DFT results

* KAgO (I4/mmm): HSE06 hybrid DFT calculated least direct gap 2.94 eV
* SrZnO2 (Pnma): HSE06 hybrid DFT calculated least direct gap 3.90 eV; vs lab value: SrZnO2 (Pnma): band gap 3.95 eV (nanostructure, optical absorption edge)
* ErBiO3 (Ibca): HSE06 hybrid DFT (remark: 4f levels left out) calculated least direct gap 3.22 eV, calculated band gap with spin-orbit coupling 2.94 eV
* ordered Hg0.5Cd0.5Te0.5Se0.5 (R3m): HSE06 hybrid DFT calculated least direct gap 0.40 eV, calculated band gap with spin-orbit coupling 0.10 eV
* TlSb(PO4)2 (P-3): r²SCAN+rVV10 calculated least direct gap 3.89 eV
* SrSn(PO4)2 (C2/c): HSE06 hybrid DFT calculated least direct gap 6.09 eV, calculated band gap with spin-orbit coupling 5.87 eV, density 4.06 g/cm³, energy above competing phases -11 meV/atom; vs lab value: density 4.146 g/cm³ (single crystal, 298 K, X-ray density, single-crystal X-ray diffraction); SrSn(PO4)2 (phase not stated): optical gap 3.76 eV (UV absorption edge, UV-Vis absorption)
* MgMo3S4 (P-1): HSE06 hybrid DFT calculated least direct gap 2.01 eV, calculated band gap with spin-orbit coupling 1.89 eV
* CdIn4P4S (R3m): HSE06 hybrid DFT calculated least direct gap 1.30 eV
* RuIn3 (P42/mnm): HSE06+D3 calculated least direct gap 1.09 eV, calculated band gap with spin-orbit coupling 0.45 eV, density 8.66 g/cm³, energy above competing phases -222 meV/atom
* LiAlTe2 (I-42d): HSE06 hybrid DFT calculated least direct gap 3.08 eV
* BaCu2SiS4 (P3121): HSE06 hybrid DFT calculated least direct gap 3.29 eV, calculated band gap with spin-orbit coupling 3.25 eV, density 4.12 g/cm³, energy above competing phases -39 meV/atom
* RbAlO2 (Fd-3m): HSE06 hybrid DFT calculated least direct gap 5.14 eV